Computed values

Crystal  Space group  System  Functional  Remark  Result  expt.
Ag4Hg2Sn2S5ClSe2  P1  close pair  HSE06  -  calculated widest gap near the Fermi level 1.116 eV; calculated gap between filled and empty levels 1.116 eV  -
wurtzite zinc monosulfide  No. 186  Ag_{Zn} defect, 1 in 18  HSE06  doubtful  net spin moment of the cell 1 μB  -
Sr2SiO4  Fddd  Sn substituting for Si, 1 in 6  r²SCAN  -  substitution energy 5.29 eV  -
Al1 Te4 Zn2  No. 111  Ni_{Zn} defect, 1 in 8  r2SCAN+rVV10  -  density of states within about 0.4 eV of the Fermi level 0.483 states/eV per atom  -
α-TiPt  -  Zr_{Ti} defect, 6.25% Zr  r²SCAN  -  lattice constant a 4.627 Å; lattice constant b 2.771 Å; lattice constant c 4.877 Å; mean distance from the doped site to its 12 nearest neighbours 2.873 Å; change in volume per atom 1.165 %  -
Pt5 Sb1 Sn1  No. 123  V_{Pt}[0] defect (10-fold site), 28-atom cell  r²SCAN  -  density of states within about 0.4 eV of the Fermi level 0.367 states/eV per atom  -
TlSnBr3  R3c  -  PBEsol  -  lattice constant a 7.932 Å; lattice constant c 19.91 Å  -
Ba6 Ca1 Mg1  No. 139  (100) surface, 9.5 Å film  HSE12s  -  work function 2.41 eV  -
Cu6 Ni1 Pt5  No. 71  -  EAM (force field)  without LO-TO splitting  highest zone-center phonon 251 cm⁻¹  -
Br6 Cs1 Sb1 Sn1  No. 149  (11-20) surface, 11.2 Å film  HSE06  -  electron affinity 3.77 eV  -
Au1 Ru4 Sc5  No. 123  (110) surface, 6.8 Å film  PBEsol  -  density of states within about 0.2 eV of the Fermi level 1.022 states/eV per atom  -
As3 Te1 Y4  No. 194  Cl_{Te} defect, 1 in 6  r²SCAN  -  density of states within about 0.4 eV of the Fermi level 0.283 states/eV per atom  -
Zr6FeCo5  Cmmm  -  EAM (force field)  -  lowest optical phonon at the zone centre (negative if imaginary) 60.38 cm⁻¹  -
Pd14 Sb1 Sn1  No. 123  -  PBEsol  -  density of states within about 0.4 eV of the Fermi level 1.041 states/eV per atom  -
CaAl2Si2-type BaMg2As2  -  (11-20) surface, 8.9 Å film  PBEsol  -  ionization energy 4.09 eV  -
Cd4 Se2 Te3 Zn1  No. 160  -  HSE12  -  calculated band gap 1.44 eV  -
Ba3Ti2MnO9  P-3m1  neutral Li interstitial, 45-atom cell  HSE06  doubtful  calculated widest gap near the Fermi level 2.551 eV  -
Ca1 O6 Pt1 Ra2  No. 225  V_{Ca}[0] defect, 40-atom cell  r²SCAN  -  mean outward shift of the defect site's first shell of neighbours 0.053 Å; largest shift of a host atom 0.108 Å  -
Pt2Si  I4/mmm  -  r²SCAN  -  lattice constant a 3.943 Å; lattice constant c 5.961 Å  a = 3.93, c = 5.91 Å (tetragonal)
Al2 Ti1  No. 194  V_{Al}[0] defect (site 2 of 2), 36-atom cell  PBEsol  -  density of states within about 0.4 eV of the Fermi level 0.645 states/eV per atom  -
Cd1 Cu2 Ge1 S2 Se2  No. 5  -  LDA  -  calculated gap between filled and empty levels 0.128 eV  -
B6 Co21 Ga2  No. 225  P_{B} defect, 1 in 6  PBEsol  -  density of states within about 0.4 eV of the Fermi level 1.133 states/eV per atom; spin polarisation near the Fermi level -37.75 %; net spin moment of the cell 18.92 μB; largest spin moment on one atom 1.634 μB  -
ZnP2 (zinc diphosphide)  No. 33  (100) surface, 9.2 Å film  HSE06  -  mean distance to the nearest neighbour 2.232 Å; distance between the film's outermost nuclei 7.403 Å; shortest distance between two atoms 2.168 Å  -
Cd1 La1 Mg3 Sr3  No. 107  -  PBEsol  -  density of states within about 0.4 eV of the Fermi level 0.897 states/eV per atom; energy of mixing from Sr3Mg4La and Sr3Cd4La in the P4/mmm structure 3.176 meV/atom  -
Bi1 N1 Pr2  No. 129  -  EV93  -  magnetic moment 1.00 μB per atom  -
Ca2 Ga6 Y1  -  (10-10)-oriented film, about 13 Å thick ({11-20} on the underlying hexagonal axes), with Sr for the outermost Ca  LDA  -  work function 3.82 eV  -
wurtzite CdSe  P63mc  Zn substituting for Cd, 1 in 18  HISS  -  calculated widest gap near the Fermi level 1.997 eV; calculated gap between filled and empty levels 1.997 eV  undoped CdSe (hexagonal, P63mc): band gap 1.8 eV
SrO2 (strontium dioxide)  No. 15  -  r2SCAN+rVV10  -  volume 14.6 Å³ per atom  SrO2 (I4/mmm): volume 13.76 Å³/atom (diffraction)
DyNi2Ge2  I4/mmm  -  PBEsol+SOC  -  magnetic moment 0.95 μB per atom  -
Au1 Zn5  No. 11  (010) surface, 4.0 Å film  HSE12s  doubtful: it includes the strain energy of another functional's geometry  surface energy 0.94 J/m²  -
B2 TiZn  -  -  WC  -  calculated gap between filled and empty levels 0.000 eV  -
Au4 In3 Sb4 Sn1  No. 8  Sn_{Sb}[0] defect (site 2 of 4), 36-atom cell  PBEsol  -  density of states within about 0.4 eV of the Fermi level 0.381 states/eV per atom  -